Computed values

CuRhRuNb (P4mm) by r2SCAN+D3(BJ) → E$_{form}$ -0.25 eV/atom
rhombohedral sodium azide, (0001) biaxial strain, ε = +0.8% by r2SCAN+rVV10 → strain energy 0.226 meV/atom, avg. in-plane stress (+ = tension) 0.398 GPa
cubic K3Bi (Fm-3m) by r2SCAN meta-GGA → volume per atom 39.9 A^3/atom [lab value: K3Bi (P63/mmc): volume 45.17 Å³/atom (diffraction)]
calcium carbide-I (I4/mmm), -3% [110] uniaxial strain by PBEsol+D3 → strain energy 5.274 meV/atom, uniaxial stress (+ tensile, − compressive) -3.845 GPa